First-principles data

Compound & Space group & Case & experiment & Functional & Remark & Result \\
\hline
cubic Li$_9$NTe$_3$ & Pm$\bar{3}$m, #221 & - & - & r2SCAN meta-GGA & - & direction-averaged hole mass m$_h$ (harmonic mean) 0.548 m0 \\
Cr2Mn & Cmcm & +0.8% biaxial strain in the (010) plane & - & CHGNet 0.3.0 (machine-learned potential) & - & lowest zone-centre optic mode frequency (negative when imaginary) 39.99 cm-1 \\
trigonal Ga$_8$P$_4$As$_3$Sb & P3m1, #156 & with the lattice vectors of In$_8$P$_4$As$_3$Sb & - & DFT (PBEsol) & - & lowest zone-centre optic mode frequency (negative when imaginary) 29.42 cm-1 \\
tetragonal Ti$_2$TaNi & P4/mmm, #123 & with the lattice vectors of Ti$_2$MoNi & - & DFT (PBEsol) & - & electronic density of states near the Fermi level (within about 0.2 eV) 1.085 states/eV per atom; mean carrier speed at the Fermi energy 3.426 10⁵ m/s \\
tetragonal NbMoV$_4$ & I$\bar{4}$m2, #119 & - & - & HSE06 hybrid DFT & - & average volume per atom 14.4 A^3/atom \\
hexagonal vanadium nitride & P$\bar{6}$2m, #189 & - & - & HSE06 hybrid DFT & - & electronic density of states near the Fermi level (within about 0.2 eV) 0.194 states/eV per atom \\
NiAs-type magnesium telluride & P6$_3$/mmc, #194 & (11$\bar{2}$0) biaxial strain, ε = -3% & unstrained MgTe (P63mc): volume = 33.00 Å³/atom (diffraction) & MACE-MPA-0 (machine-learned potential) & - & average volume per atom 25.7 A^3/atom \\
monoclinic Ba$_4$P$_2$FBr & P2/m, #10 & - & - & r2SCAN meta-GGA & doubtful & direction-averaged optical dielectric constant 5.215; zero-frequency electronic refractive index (directional average) 2.284 \\
orthorhombic MgCd$_4$SeTe$_4$ & Imm2, #44 & - & - & HSE06 hybrid DFT & - & E$_f$ -0.73 eV atom⁻¹ \\
VPd & P4/mmm & - & - & r2SCAN meta-GGA & - & average volume per atom 13.9 A^3/atom \\
tetragonal ordered Pd$_2$Ge$_{0.5}$Si$_{0.5}$ & P4mm, #99 & - & - & DFT (PBEsol) & - & electronic density of states near the Fermi level (within about 0.2 eV) 0.173 states/eV per atom; G$_{Hill}$ 50.56 GPa; VRH-averaged elastic modulus E 138.7 GPa; single-crystal elastic constant C11 215.1 GPa; single-crystal elastic constant C12 167.2 GPa; single-crystal elastic constant C13 133.3 GPa \\
rhombohedral ordered In$_{0.125}$Ga$_{0.875}$Sb & R3m, #160 & - & - & DFT (PBEsol) & - & E$_f$ -0.10 eV atom⁻¹ \\
rhombohedral BaCu$_2$Al & R$\bar{3}$m, #166 & uniaxial [0001] strain of +2.25% & - & r2SCAN meta-GGA & - & average Poisson strain -0.255 % \\
trigonal MgLaNi$_2$P$_2$ & P$\bar{3}$m1, #164 & - & - & r2SCAN meta-GGA & - & lowest zone-centre optic mode frequency (negative when imaginary) 109.6 cm-1 \\
Ga4TeS3H4 & P1 & - & - & rMS-RPBEl & doubtful: it includes the strain energy of another functional's geometry & mixing enthalpy with respect to P1 GaSH and P1 GaTeH 27.95 meV per atom \\
tetragonal Y$_2$CuLiC & P4/mmm, #123 & - & - & r2SCAN meta-GGA & - & lattice parameter along the a axis 4.980 Å; unit-cell edge length c 3.857 Å; density 4.519 g cm⁻³; ⟨d$_{NN}$⟩ 2.397 Å; average distance from Li to its 22 nearest neighbors 3.596 Å \\
monoclinic Ba$_3$Sr$_3$O$_2$Se$_4$ & C2, #5 & - & - & HSE06 hybrid DFT & - & calculated minimum direct band gap 3.066 eV \\
HfTaCd & P4/nmm & on the lattice of HfTaAg & - & DFT (PBEsol) & - & ρ$_{ph}$(300 K) in the ab plane 26.92 μΩ·cm; phonon resistivity ρ$_{ph}$ parallel to c at T = 300 K 52.93 μΩ·cm; electron-phonon coupling constant λ 0.543; electronic mean free path at T = 300 K 4.600 nm \\
tetragonal tungsten trioxide & P$\bar{4}$2$_1$m, #113 & (001) in-plane biaxial strain of +1.5%, no out-of-plane cell relaxation & - & HSE06 hybrid DFT & without LO-TO splitting & highest Γ-point phonon frequency 1050 cm-1 \\
AgCu & P63/mmc & on the lattice of SnCu & - & M06-SX & - & electronic density of states near the Fermi level (within about 0.2 eV) 0.210 states/eV per atom; mean carrier speed at the Fermi energy 11.34 10⁵ m/s \\
Zr4O & Pm-3m & - & - & rev-vdW-DF2 & - & lowest zone-centre optic mode frequency (negative when imaginary) 152.5 cm-1 \\
trigonal HfNb$_2$Au$_9$ & P$\bar{3}$m1, #164 & - & - & WC & - & electronic density of states near the Fermi level (within about 0.4 eV) 1.403 states/eV per atom \\
L12 Ni$_3$Co & Pm$\bar{3}$m, #221 & - & - & DFT (PBEsol) & without LO-TO splitting & highest Γ-point phonon frequency 290 cm-1 \\
LuSeF & P4/nmm & - & - & r²SCAN+D3(BJ) & - & E$_f$ -3.09 eV atom⁻¹ \\